With PET-MAD-S 1.6+D3(BJ) (machine-learned potential), we obtain for GeBi<sub>6</sub>Te<sub>10</sub> (R-3m, No. 166) (remark: without LO-TO splitting) an ω<sub>max</sub>(Γ) of 158 cm^-1.

Calculations on NaCuS (P6<sub>3</sub>/mmc, No. 194) with PET-MAD-S 1.6 (machine-learned potential) (remark: without LO-TO splitting) yield an ω<sub>max</sub>(Γ) of 288 cm^-1.

Calculations on UAs<sub>2</sub>O<sub>6</sub> (P-3m1, No. 164) with MACE-MPA-0 (machine-learned potential) (remark: without LO-TO splitting) yield an ω<sub>max</sub>(Γ) of 611 cm^-1.

With PET-OMat-S (machine-learned potential), we obtain for Sc2Ir2Zn (Immm) (remark: without LO-TO splitting) an ω<sub>max</sub>(Γ) of 262 cm^-1.

With PET-OMat-S (machine-learned potential), we obtain for Pt<sub>7</sub>Si (Fm-3m, No. 225) (remark: without LO-TO splitting) an ω<sub>max</sub>(Γ) of 200 cm^-1.

With MACE-MPA-0 (machine-learned potential), we obtain for HfNi<sub>7</sub> (P-6m2, No. 187) (remark: without LO-TO splitting) an ω<sub>max</sub>(Γ) of 249 cm^-1.

With PBEsol, we obtain for BaMgSi (P6<sub>3</sub>/mmc, No. 194) (remark: without LO-TO splitting) an ω<sub>max</sub>(Γ) of 301 cm^-1.

With r2SCAN, we obtain for Pb<sub>2</sub>Zn<sub>3</sub>S<sub>2</sub>Se<sub>3</sub> (Imm2, No. 44) (remark: without LO-TO splitting) an ω<sub>max</sub>(Γ) of 291 cm^-1.

With MACE-MPA-0 (machine-learned potential), we obtain for Sc<sub>4</sub>PdAu<sub>2</sub>Ga (R-3m, No. 166) (remark: without LO-TO splitting) an ω<sub>max</sub>(Γ) of 187 cm^-1.

With MACE-MPA-0 (machine-learned potential), we obtain for HgCoS<sub>2</sub> (P6<sub>3</sub>/mmc, No. 194) (remark: doubtful: it relaxed to a cell whose proportions differ from the given one's by over 8%; without LO-TO splitting) an ω<sub>max</sub>(Γ) of 310 cm^-1.

Calculations on SrPdNiAl<sub>5</sub> (Imm2, No. 44) with HSE06 (remark: without LO-TO splitting) yield an ω<sub>max</sub>(Γ) of 427 cm^-1.

With SevenNet-0 (machine-learned potential), we obtain for NbCoGa (P-62m, No. 189) (remark: doubtful: it relaxed to a cell whose proportions differ from the given one's by over 8%; without LO-TO splitting) an ω<sub>max</sub>(Γ) of 222 cm^-1.

With PBEsol, we obtain for orthorhombic MoWCu2Rh2 (Imm2) (remark: without LO-TO splitting) an ω<sub>max</sub>(Γ) of 409 cm^-1.

With PBEsol, we obtain for Ca2PdAu3Cd2 (P3m1) (remark: without LO-TO splitting) an ω<sub>max</sub>(Γ) of 210 cm^-1.

With PET-OMat-S (machine-learned potential), we obtain for CaCu<sub>5</sub>AlGa (Cmcm, No. 63) (remark: without LO-TO splitting) an ω<sub>max</sub>(Γ) of 301 cm^-1.

Calculations on MgMnRhPt (F-43m, No. 216) with HSEsol (remark: without LO-TO splitting) yield an ω<sub>max</sub>(Γ) of 313 cm^-1.

With PBEsol, we obtain for Ba<sub>7</sub>Y<sub>3</sub>O<sub>2</sub> (Cmmm, No. 65) (remark: without LO-TO splitting) an ω<sub>max</sub>(Γ) of 213 cm^-1.

With MACE-MPA-0+D3(BJ) (machine-learned potential), we obtain for K<sub>2</sub>CdTiO<sub>4</sub> (I-4, No. 82) (remark: without LO-TO splitting) an ω<sub>max</sub>(Γ) of 713 cm^-1.

With SevenNet-l3i5 (machine-learned potential), we obtain for TiCo<sub>6</sub>Ge<sub>5</sub> (Cmmm, No. 65) (remark: doubtful: it relaxed to a cell whose proportions differ from the given one's by over 8%; without LO-TO splitting) an ω<sub>max</sub>(Γ) of 304 cm^-1.

Calculations on high quartz (SiO<sub>2</sub>) with PBEsol (remark: without LO-TO splitting) yield an ω<sub>max</sub>(Γ) of 1179 cm^-1. Experiment gives SiO2 (P42/mnm) a highest zone-centre phonon of 966.2 cm⁻¹ (Raman).

With rVV10, we obtain for C2H12F6N6Ti (C2/m) (at 4 GPa) (remark: without LO-TO splitting) an ω<sub>max</sub>(Γ) of 3473 cm^-1.

Calculations on InGaP<sub>2</sub> (P3m1, No. 156) with BEEF-vdW (remark: without LO-TO splitting) yield an ω<sub>max</sub>(Γ) of 338 cm^-1. Measurements on InGaP2 (alloy, F-43m) find a highest zone-centre phonon of 372 cm⁻¹ (infrared transmission).

Calculations on Ag<sub>8</sub>Al (C2/m, No. 12) with EAM (force field) (remark: without LO-TO splitting) yield an ω<sub>max</sub>(Γ) of 215 cm^-1.

With PET-OMAD-S+D3(BJ) (machine-learned potential), we obtain for BeZn<sub>3</sub>TeS<sub>3</sub> (Amm2, No. 38) (remark: without LO-TO splitting) an ω<sub>max</sub>(Γ) of 557 cm^-1.

With SevenNet-l3i5 (machine-learned potential), we obtain for MnPtPd<sub>2</sub> (P4/mmm, No. 123) (remark: without LO-TO splitting) an ω<sub>max</sub>(Γ) of 223 cm^-1.

Calculations on In<sub>3</sub>Ga<sub>4</sub>AlN<sub>8</sub> (Pm, No. 6) with PET-OMAD-S (machine-learned potential) (remark: without LO-TO splitting) yield an ω<sub>max</sub>(Γ) of 754 cm^-1.

Calculations on beta-tetrathiafulvalene (C<sub>6</sub>H<sub>4</sub>S<sub>4</sub>) (at 4 GPa) with r2SCAN+D3(BJ) (remark: without LO-TO splitting) yield an ω<sub>max</sub>(Γ) of 3270 cm^-1.

With PET-OMat-S (machine-learned potential), we obtain for Cr<sub>3</sub>W<sub>2</sub> (C2/m, No. 12) (remark: without LO-TO splitting) an ω<sub>max</sub>(Γ) of 300 cm^-1.

Calculations on Lu<sub>9</sub>Al<sub>3</sub>SO<sub>2</sub> (P-3m1, No. 164) with PBEsol (remark: without LO-TO splitting) yield an ω<sub>max</sub>(Γ) of 439 cm^-1.

Calculations on Fe<sub>3</sub>CuO (Pm-3m, No. 221) with BEEF-vdW (remark: without LO-TO splitting) yield an ω<sub>max</sub>(Γ) of 605 cm^-1.

With PET-OMat-S (machine-learned potential), we obtain for Al<sub>5</sub>MoRh<sub>4</sub> (P4/mmm, No. 123) (remark: without LO-TO splitting) an ω<sub>max</sub>(Γ) of 391 cm^-1.

Calculations on IrAu<sub>7</sub> (Fm-3m, No. 225) with MACE-MPA-0 (machine-learned potential) (remark: without LO-TO splitting) yield an ω<sub>max</sub>(Γ) of 147 cm^-1.